Calculated properties

crystal, symmetry, case, measured, method, remark, result
tetragonal ruthenium(VIII) oxide, I-42m, -, -, rev-vdW-DF2, -, G_Hill 8.53 GPa; polycrystalline Young's modulus (Hill) 20.75 GPa; elastic stiffness c11 23.16 GPa; elastic stiffness c12 1.28 GPa; elastic stiffness c13 9.67 GPa
rock-salt CaO, Fm-3m, -, "shear modulus = 81.2 GPa (cubic), Young's modulus = 181 GPa (polycrystal, 273 K), C11 = 224 GPa (lime, single crystal, 298 K), C12 = 59 GPa (NaCl type, single crystal, 298 K), C44 = 80 GPa (Brillouin scattering)", LDA, -, G_Hill 86.37 GPa; polycrystalline Young's modulus (Hill) 211.6 GPa; elastic stiffness c11 259.1 GPa; elastic stiffness c12 62.67 GPa; elastic stiffness c44 79.27 GPa
trigonal ZnTlSbBr6, P312, at the lattice parameters of TlCdSbBr6, -, PET-OMAD-S (machine-learned potential), -, G_Hill 5.37 GPa; polycrystalline Young's modulus (Hill) 14.22 GPa; elastic stiffness c11 28.95 GPa; elastic stiffness c12 16.43 GPa; elastic stiffness c13 8.61 GPa; elastic stiffness c33 12.38 GPa
monoclinic Al2Cu6CoPt3, Cm, -, -, SevenNet-0 (machine-learned potential), -, G_Hill 37.92 GPa; polycrystalline Young's modulus (Hill) 105.2 GPa; Voigt-Reuss-Hill Poisson ratio ν_VRH 0.387; longitudinal sound velocity vl (polycrystalline) 4.271 km/s; aggregate shear-wave velocity VS 1.835 km/s; Debye temperature from elastic constants 260.8 K
orthorhombic SrSiOSe2, P2_12_12_1, -, -, PBEsol, -, G_Hill 19.87 GPa; polycrystalline Young's modulus (Hill) 47.23 GPa; Voigt-Reuss-Hill Poisson ratio ν_VRH 0.188; longitudinal sound velocity vl (polycrystalline) 3.508 km/s; aggregate shear-wave velocity VS 2.174 km/s
tetragonal AuMn2CrN, P4/mmm, -, -, r2SCAN, doubtful, G_Hill 85.19 GPa; polycrystalline Young's modulus (Hill) 213.6 GPa; elastic stiffness c11 251.4 GPa; elastic stiffness c12 86.65 GPa; elastic stiffness c13 92.92 GPa; elastic stiffness c33 251.5 GPa
cubic PbLu3C, Pm-3m, -, -, PET-OMat-S (machine-learned potential), -, G_Hill 64.04 GPa; polycrystalline Young's modulus (Hill) 153.8 GPa; elastic stiffness c11 185.4 GPa; elastic stiffness c12 35.65 GPa; elastic stiffness c44 57.70 GPa; Voigt-Reuss-Hill Poisson ratio ν_VRH 0.201
tetragonal Ti2MgHfSb2, I4mm, at the lattice parameters of HfMgTi2Bi2, -, r2SCAN, -, G_Hill 35.04 GPa; polycrystalline Young's modulus (Hill) 89.56 GPa; elastic stiffness c11 101.4 GPa; elastic stiffness c12 46.66 GPa; elastic stiffness c13 43.63 GPa; elastic stiffness c33 138.8 GPa
cubic CuCoRhTi, F-43m, -, -, MACE-MPA-0 (machine-learned potential), -, G_Hill 45.91 GPa; polycrystalline Young's modulus (Hill) 127.4 GPa; elastic stiffness c11 209.6 GPa; elastic stiffness c12 177.1 GPa; elastic stiffness c44 89.06 GPa; Voigt-Reuss-Hill Poisson ratio ν_VRH 0.387
trigonal Cd2YbP2, P-3m1, -, -, MACE-MPA-0 (machine-learned potential), -, G_Hill 34.61 GPa; polycrystalline Young's modulus (Hill) 87.61 GPa; elastic stiffness c11 119.7 GPa; elastic stiffness c12 49.86 GPa; elastic stiffness c13 34.98 GPa; elastic stiffness c33 90.86 GPa
rhombohedral Cd3MgSeTe3, R3m, -, -, PET-OMAD-S (machine-learned potential), -, G_Hill 13.72 GPa; polycrystalline Young's modulus (Hill) 37.02 GPa; elastic stiffness c11 63.96 GPa; elastic stiffness c12 31.94 GPa; elastic stiffness c13 27.93 GPa; elastic stiffness c33 65.40 GPa
rhombohedral GaNiRu2Hf4, R-3m, -, -, SevenNet-0 (machine-learned potential), -, G_Hill 20.95 GPa; polycrystalline Young's modulus (Hill) 59.88 GPa; elastic stiffness c11 194.0 GPa; elastic stiffness c12 145.8 GPa; elastic stiffness c13 116.1 GPa; elastic stiffness c33 150.7 GPa
hexagonal YbTlSe2, P6_3/mmc, -, -, r2SCAN, 4f levels left out, G_Hill 25.35 GPa; polycrystalline Young's modulus (Hill) 64.11 GPa; elastic stiffness c11 80.04 GPa; elastic stiffness c12 27.34 GPa; elastic stiffness c13 27.77 GPa
tetragonal Cu2Co2Ti3, I4/mmm, -, -, MACE-MPA-0 (machine-learned potential), -, G_Hill 58.13 GPa; polycrystalline Young's modulus (Hill) 154.9 GPa; elastic stiffness c11 209.0 GPa; elastic stiffness c12 145.2 GPa; elastic stiffness c13 128.1 GPa; elastic stiffness c33 175.8 GPa
tetragonal Fe2CsP2, I4/mmm, at the lattice parameters of CsFe2As2, -, PET-OMat-S (machine-learned potential), -, G_Hill 28.25 GPa; polycrystalline Young's modulus (Hill) 64.02 GPa; elastic stiffness c11 88.63 GPa; elastic stiffness c12 12.66 GPa; elastic stiffness c13 10.32 GPa; elastic stiffness c33 38.29 GPa
orthorhombic lithium aluminum selenide, Aem2, -, -, PET-MAD-S 1.6 (machine-learned potential), -, G_Hill 19.26 GPa; polycrystalline Young's modulus (Hill) 49.20 GPa; frequency of the highest optical mode at Γ in the computed cell 432.6 cm-1; ΔE relative to the I-42d configuration 51.20 meV atom⁻¹; Voigt-Reuss-Hill Poisson ratio ν_VRH 0.277; longitudinal sound velocity vl (polycrystalline) 4.280 km/s